Calculations on tetragonal Sc3Zn2In (#123) with BEEF-vdW yield a volume of 20.2 Å3/atom.
With PET-OMAD-S+D3(BJ) (machine-learned potential), we obtain for monoclinic AsSe (#14) (P = 2 GPa) a volume of 21.1 Å3/atom. Experimentally, AsSe (P21/c) at ambient pressure has a volume of 26.61 Å³/atom (diffraction).
With r2SCAN meta-GGA, we obtain for orthorhombic Cu2CoI4 (#42) (+1.5% biaxial strain parallel to (001)) a volume of 31.2 Å3/atom.
Calculations on orthorhombic SrAg3 (#62) with DFT (PBEsol) yield a volume of 22.6 Å3/atom.
With DFT (PBEsol), we obtain for VTa3B4 (Pmm2) a volume of 10.6 Å3/atom.
Calculations on orthorhombic Cd3Sn2SeTe4 (#44) with r2SCAN meta-GGA yield a volume of 28.7 Å3/atom.
With r2SCAN+D3(BJ), we obtain for monoclinic Se (#15) (+1% biaxial strain parallel to (001)) a volume of 29.8 Å3/atom. When unstrained Se (P21/c) is measured, the volume is 30.13 Å³/atom (diffraction).
With HSE06 hybrid DFT, we obtain for InPd2SnBi (C2/m) a volume of 22.5 Å3/atom.
With MEAM (force field), we obtain for tetragonal Co5Ni4 (#139) a volume of 11.0 Å3/atom.
Calculations on hexagonal AuZn5 (#189) with DFT (PBEsol) yield a volume of 14.3 Å3/atom.
With r2SCAN+D3(BJ), we obtain for W2MoS4Te2 (Cm) (-1% uniaxial strain along [010]) a volume of 20.3 Å3/atom.
With MACE-MPA-0 (machine-learned potential), we obtain for orthorhombic Zr4VMo5Ir2 (#38) a volume of 17.6 Å3/atom.
Calculations on hexagonal ZnPbTi4N2 (#187) with DFT (PBEsol) yield a volume of 13.8 Å3/atom.
With rVV10, we obtain for C4H6Te2 (Fdd2) a volume of 15.0 Å3/atom.
With r2SCAN meta-GGA, we obtain for tetragonal Hf2PdAs4 (#115) a volume of 18.6 Å3/atom.
With DFT (PBEsol), we obtain for monoclinic Sc6Mn3AlGa2C3 (#12) (uniaxial [100] strain of -0.8%) a volume of 14.7 Å3/atom.